Computed values

According to r2SCAN, As5Ga3In3P in P1 has a volume of 25 Å³/atom.
At the PBEsol level, V2RhPd2 in I4/mmm shows a volume of 14 Å³/atom.
According to MACE-MPA-0 (machine-learned potential), BaCaSn in Pnma has a volume of 38 Å³/atom.
According to PBEsol, Ge5Nb2SiW in C2 has a volume of 15 Å³/atom.
At the PBEsol level, CdMg2Se3 in C2/m shows a volume of 21 Å³/atom.
At the PET-OMat-S (machine-learned potential) level, CoMoRu2 in P-6m2 shows a volume of 14 Å³/atom.
At the PBEsol level, Au3In5Sn in Imm2 shows a volume of 24 Å³/atom.
At the r2SCAN level, Ag2SrTe2 in I4/mmm shows a volume of 28 Å³/atom.
At the PBEsol level, Mo2Ta3W2 in Fmmm shows a volume of 16 Å³/atom.
At the MS-PBEl level, CuNb6P2 in P-62m shows a volume of 16 Å³/atom.
At the MACE-MPA-0 (machine-learned potential) level, Ti4MnIr in P4/mmm shows a volume of 15 Å³/atom.
According to SevenNet-l3i5 (machine-learned potential), gadolinium vanadate in I4_1/amd has a volume of 14 Å³/atom. In the lab, it shows a volume of 13.63 Å³/atom (diffraction).
According to r²SCAN+D3(BJ), scandium monochloride in R-3m has a volume of 23 Å³/atom.
According to r2SCAN, NiAl2 in C2/m has a volume of 13 Å³/atom.
At the r2SCAN level, IrRh3 in Pmmm shows a volume of 14 Å³/atom.
According to r2SCAN, Nb3Ge in Cmcm has a volume of 17 Å³/atom. In experiments on Nb3Ge (Pm-3n), the volume is 17.25 Å³/atom (diffraction).